Computed values

1. SrAgCuTe2 (Pnma): HSE06+D3 mean atomic volume 25.0 Å3/atom
2. W8SnBi (I4mm): r²SCAN+rVV10 mean atomic volume 18.5 Å3/atom
3. Na5InC12(BH4)2 (P21/m): r²SCAN+rVV10 mean atomic volume 11.4 Å3/atom
4. CuAl2VN4 (I-42m): r²SCAN mean atomic volume 10.7 Å3/atom
5. Zr5In7Ga5Sn3 (F222): LDA mean atomic volume 19.6 Å3/atom
6. W6Mo3Se26S16 (P3): HSE06+D3 mean atomic volume 23.8 Å3/atom
7. CoNi8 (I4/mmm): r²SCAN mean atomic volume 10.5 Å3/atom
8. Ti2Co2GeTe (Pmc21): r²SCAN mean atomic volume 14.7 Å3/atom
9. Ti2Te3S (C2/m): r²SCAN+rVV10 mean atomic volume 25.8 Å3/atom
10. HfW2B4 (Immm): r²SCAN mean atomic volume 10.1 Å3/atom
11. Ba2CuO3 (Immm): r²SCAN+rVV10 mean atomic volume 16.8 Å3/atom
12. wurtzite-stannite Cu2MgSiS4: HSE06 mean atomic volume 19.0 Å3/atom; vs observed: volume = 18.83 Å³/atom (293 K, diffraction)
13. Gd16Si7O36(AsO4) (P1): r²SCAN mean atomic volume 13.1 Å3/atom
14. Ag3Au5In (C2/m): r²SCAN mean atomic volume 17.8 Å3/atom
15. Mg6Ni16Si7 (Fm-3m): r²SCAN mean atomic volume 12.1 Å3/atom
16. LaCu4Ag (F-43m): r²SCAN mean atomic volume 15.9 Å3/atom